First-principles data

| crystal | space group | method | bulk modulus K [GPa] | expt. |
|---|---|---|---|---|
| h-MnInO3 | P63cm, no. 185 | r2SCAN+U | 185 | - |
| SrCaLa2Se4 | P2/m, no. 10 | r2SCAN+rVV10 | 62 | - |
| C13H14CdCl2N2 | P2/c | r2SCAN+rVV10 | 19 | - |
| Rb2CdCr2O8·2H2O | P-1, no. 2 | DFT-r2SCAN | 33 | - |
| NaHoS2 | R-3m, no. 166 | DFT-r2SCAN | 51 | - |
| TiV5Mn4 | P4/mmm, no. 123 | DFT-r2SCAN | 86 | - |
| LuCuSn | P63mc | DFT-r2SCAN | 89 | - |
| K2ReF6 | P-3m1, no. 164 | DFT-r2SCAN | 34 | - |
| Al2CO | P-4m2, no. 115 | DFT-r2SCAN | 164 | - |
| Ag3RhF6 | P21/c, no. 14 | DFT-r2SCAN | 60 | - |
| type-II clathrate Ge | - | DFT-r2SCAN | 62 | Ge (diamond, Fd-3m): bulk modulus = 77.2 GPa (298 K) |
| Ni2IrPdAl4 | R-3m, no. 166 | DFT-r2SCAN | 189 | - |
| Ti6FeNi | I4/mmm, no. 139 | DFT-r2SCAN | 127 | - |
| MnPd7 | Cmmm, no. 65 | DFT-r2SCAN | 173 | - |
| Ba3MgFe2O9 | P-3m1, no. 164 | r2SCAN+U | 122 | - |
| LiPt2 | Fd-3m, no. 227 | DFT-r2SCAN | 150 | - |
| GeV4S8 | I-4m2, no. 119 | DFT-r2SCAN | 64 | GeV4S8 (F-43m): bulk modulus = 105 GPa (give or take 4, at room temperature, by x-ray diffraction under pressure, on a powder) |
| ScMnFeB2 | I-4m2, no. 119 | DFT-r2SCAN | 188 | - |
| MgZn3Al2 | C2/c, no. 15 | DFT-r2SCAN | 74 | - |
| ScGeO | P4/nmm | DFT-r2SCAN | 108 | - |
| Li5NBr2 | Immm, no. 71 | DFT-r2SCAN | 28 | - |
| Ba5SrBi4 | C2/m, no. 12 | r2SCAN+rVV10 | 25 | - |
| Sr2Ir4Sn3Sb | P-4m2, no. 115 | DFT-r2SCAN | 117 | - |
| Gd3MoO7 | P212121, no. 19 | r2SCAN+U | 125 | - |
| CuGaI4 | I-4, no. 82 | r2SCAN+rVV10 | 15 | - |
| Ca2LaRuC4 | C2/m, no. 12 | DFT-r2SCAN | 77 | - |
| Tb3CuSnSe7 | P63, no. 173 | DFT-r2SCAN | 55 | - |
| TiVSe4 | P2/m, no. 10 | r2SCAN+rVV10 | 38 | - |
| LaPd2ZnAl | P4/nmm, no. 129 | DFT-r2SCAN | 100 | - |
| ZrMnNiSi2 | I-4m2, no. 119 | DFT-r2SCAN | 146 | - |
| Al2Se2S | I41md, no. 109 | r2SCAN+rVV10 | 31 | - |
| SrRu(PO4)2 | C2/m, no. 12 | DFT-r2SCAN | 78 | - |